Simulation summary

Formula & Space group & System & Method & Remark & Result & observed \\
\hline
CaHf$_2$Pb$_2$ & P4/nmm & lattice fixed to that of CaTi$_2$Pb$_2$ & PBEsol & - & average nearest-neighbor distance 2.896 angstrom; mean first-shell distance at the Hf site 2.950 angstrom & - \\
ordered Ge$_{1.5}$Si$_{1.5}$N$_4$ & P-6 & -2% isotropic strain within the (0001) plane & HSE06@PBE & - & computed smallest direct gap 4.803 eV & - \\
SbI$_3$ & P6$_3$ & - & PBEsol & - & volume 40 Å3/atom & SbI3 (R-3): volume 42.20 Å³/atom (diffraction) \\
PtFe & Pm-3m & - & r2SCAN+rVV10 & not the ground state & E$_f$ -0.2 eV atom⁻¹ & PtFe (P4/mmm): formation enthalpy -0.238 eV per atom (give or take 0.02) \\
NbMoSe2Te2 & - & sheet & PBEsol & doubtful & workfunction 5.0 eV & - \\
GeBiTe$_2$ & C2/m & - & PET-OMAD-S (machine-learned potential) & doubtful: it relaxed to a cell whose proportions differ from the given one's by over 8% & bulk modulus K 53 GPa & - \\
HgSnCO & R3m & +1.8% [1-100]/[0001] shear strain & PBE & doubtful & distance from Hg to its farthest first-shell neighbor 2.468 angstrom & - \\
In$_6$N$_5$P & P3m1 & - & PBEsol & - & mean density of states in a window of roughly ±0.4 eV centred on E$_F$ 0.073 states/eV per atom & - \\
K$_2$TaVO$_6$ & P4/mmm & lattice fixed to that of K$_2$TaNbO$_6$ & HSE03 & - & computed E$_{gap}$ 0.7 eV & - \\
PbGe & F-43m & at 4 GPa & LDA & - & total DOS at the Fermi energy 0.129 states/eV per atom & - \\
ordered Sn$_{0.2}$Si$_{0.8}$C & R3m & - & GFN1-xTB (tight binding) & - & volume 12 Å3/atom & - \\
Ag4Bi & Ccce & - & MACE-MPA-0 (machine-learned potential) & without LO-TO splitting & maximum zone-center phonon frequency (no LO-TO splitting) 151 cm^-1 & - \\
FeBr$_2$ & - & free-standing 2D crystal & LDA (VWN) & - & computed E$_{gap}$ 0.0 eV & - \\
CaY$_2$FeO$_6$ & R-3 & - & PBEsol & - & E$_f$ -2.8 eV atom⁻¹ & - \\
CoNi$_3$Si$_8$ & Pmmm & -1.5% isotropic strain within the (001) plane & GFN1-xTB (tight binding) & - & volume 14 Å3/atom & - \\
sinoite (Si$_2$N$_2$O) & - & +2% isotropic strain within the (001) plane & PBEsol & - & cell length a 9.109 angstrom; lattice constant b 5.631 angstrom; cell length c 4.834 angstrom; density 2.683 g cm⁻³; average nearest-neighbor distance 1.681 angstrom; d$_{min}$(O–first shell) 1.647 angstrom & Si2N2O (Cmc21): a = 8.891, b = 5.478, c = 4.83 Å (diffraction, on the paper's own axes); unstrained Si2N2O (sinoite, Cmc21): density 2.84 g/cm³ \\
LiNiF4 & Cmmm & - & r2SCAN & doubtful: it includes the strain energy of another functional's geometry & E$_f$ -2.4 eV atom⁻¹ & - \\
ordered Mg$_{0.2}$Zn$_{0.8}$S & R3m & -1.5% isotropic strain within the (0001) plane & PBE & - & orientationally averaged effective hole mass (harmonic average) 0.480 m0; total energy per atom referenced to zero strain 3.990 meV/atom; average in-plane stress (tensile positive) -2.094 GPa & - \\
NiO & - & sheet, +2.4% uniaxial strain in its plane, at right angles to a shortest lattice vector, other dimensions held & PBEsol & - & magnetic moment 0.5 μB/atom & - \\
ZrMoN$_2$ & P-3m1 & +1.5% isotropic strain within the (0001) plane & PBEsol & - & total energy per atom referenced to zero strain 7.626 meV/atom; average in-plane stress (tensile positive) 7.684 GPa & - \\
MgFe$_4$As$_{10}$ & R3m & - & PBE & - & volume 20 Å3/atom & - \\
BiPN$_2$F$_2$ & - & free-standing 2D crystal & PBE+D3(BJ) & - & EA 2.6 eV & - \\
zinc blende CuBr & - & -1% isotropic strain within the (111) plane & GFN1-xTB (tight binding) & - & electron band mass 0.32 m0 & unstrained CuBr (zincblende, F-43m): electron mass 0.2 m_e \\
GaAlN2 & P3m1 & +1% uniaxial strain along [0001] & PBEsol & - & cell length a 3.141 angstrom; cell length c 10.28 angstrom; density 4.715 g cm⁻³; average nearest-neighbor distance 1.917 angstrom; d$_{min}$(Al–first shell) 1.907 angstrom; distance from Al to its farthest first-shell neighbor 1.910 angstrom & - \\
Ba$_2$PbSnO$_6$ & P4/mmm & - & SevenNet-0 (machine-learned potential) & - & volume 16 Å3/atom & - \\
Ru$_4$CSi$_3$ & R3 & - & RPBE & - & computed E$_{gap}$ 0.0 eV & - \\
CaMg$_2$Sb$_2$ & P-3m1 & lattice fixed to that of CaMg$_2$Bi$_2$ & PBE & - & elastic stiffness constant C$_{13}$ 13.72 GPa; elastic stiffness constant C$_{33}$ 55.62 GPa; elastic stiffness constant C$_{44}$ 21.39 GPa; ν$_{VRH}$ 0.207; longitudinal wave velocity of the polycrystalline aggregate 4.104 km s⁻¹; aggregate shear-wave velocity V$_S$ 2.494 km s⁻¹ & unstrained CaMg2Sb2 (P-3m1): longitudinal speed of sound 4.33 km/s (polycrystal), transverse speed of sound 2.716 km/s (polycrystal) \\
NaLi$_2$Bi$_3$S$_6$ & C2/m & -1.5% isotropic strain within the (010) plane & PBE & - & electron band mass 0.26 m0 & - \\
MoPt2-type VNi$_2$ & - & [100] axis strained uniaxially by +4.5% & PET-OMAD-S (machine-learned potential) & - & total energy per atom referenced to zero strain 10.71 meV/atom; stress along the uniaxial loading direction (positive for tension) 5.694 GPa & - \\
LiNbO3-type MgTiO$_3$ & - & - & SevenNet-0 (machine-learned potential) & - & modulus of rigidity (Hill average) 64.36 GPa; VRH Young's modulus 169.1 GPa; elastic stiffness constant C$_{11}$ 270.8 GPa; elastic stiffness constant C$_{12}$ 119.2 GPa; elastic stiffness constant C$_{13}$ 88.94 GPa; elastic stiffness constant C$_{33}$ 234.8 GPa & - \\
chalcopyrite ZnSiP$_2$ & - & - & HSEsol & - & computed smallest direct gap 1.965 eV & smallest direct gap 3.03 eV (80 K, thermoreflection) \\
Cd6S5Se & P3m1 & - & PBE & - & orientationally averaged effective hole mass (harmonic average) 0.357 m0 & - \\